According to PET-OMat-S (machine-learned potential), Co9Ag (Amm2) has an E_f of 0.1 eV/atom.
According to DFT-PBEsol, PbRuO3 (Pm-3m) (remark: without LO-TO splitting) has a top zone-centre optical mode of 561 cm⁻¹.
At the HSE06@PBE level, Mo2SeTe3 (P3m1) ((0001) biaxial strain, ε = -1.5%) shows a calculated Eg of 0.9 eV.
At the rev-vdW-DF2 level, VMnFe4 (P-6m2) (under biaxial strain of +3% in the (0001) plane, other dimensions fixed) (remark: doubtful: the average over energy may be far from the value at the Fermi level itself, and can even change the other way) shows an electronic DOS in a window of about ±0.4 eV centered on the Fermi energy of 1.348 states/eV per atom and a near-EF spin polarization of -3.05 %.
Measurements on unstrained AgAlTe2 (chalcopyrite, I-42d) find a band gap of 2.27 eV (300 K). According to DFT-PBEsol, AgAlTe2 (Pm) (+1.5% uniaxial strain along [100]) has a calculated Eg of 0.0 eV.
According to HSE03, Sc2GeSiO7 (Cm) has a calculated minimum direct band gap of 6.404 eV.
According to DFT (LDA), ScAl3O6 (R3) ((0001) biaxial strain, ε = -1%) has a mh* (harmonic average over directions) of 2.646 mₑ.
At the DFT-PBEsol level, a 2D sheet of GeBiSbTe4 (remark: doubtful) shows a VBM depth below vacuum of 5.2 eV.
According to PBE+D4, Mg2SiO4 (P-3m1) (started as C2/m) (remark: doubtful: it includes the strain energy of another functional's geometry) has a structural energy difference relative to the Pnma form of 274.2 meV per atom.
At the HSE06@PBE level, Mg2GeSiP4 (I-4) (P = 10 GPa) shows a calculated minimum direct band gap of 0.859 eV.
At the rVV10 level, ReMoSTe3 (P3m1) shows an E_f of -0.1 eV/atom.
In experiments on unstrained CoSi (P213), the highest zone-centre phonon is 420 cm⁻¹ (single crystal, infrared reflectivity). At the PET-MAD-S 1.6 (machine-learned potential) level, B20 cobalt monosilicide (P213) ((111) biaxial strain, ε = +1%) (remark: without LO-TO splitting) shows a top zone-centre optical mode of 434 cm⁻¹.
According to WC, AgIn2Ge2 (I41/amd) (remark: doubtful) has an electronic DOS in a window of about ±0.2 eV centered on the Fermi energy of 0.424 states/eV per atom.
At the PBE+D3(BJ) level, CuBiCl4 (C2/m) shows a calculated Eg of 0.7 eV.
At the DFT-PBEsol level, InSn3 (Fm-3m) shows an average volume per atom of 26 Å^3/atom.
According to DFT-PBEsol, Ge2SbBiTe5 (P3m1) has a calculated Eg of 0.4 eV.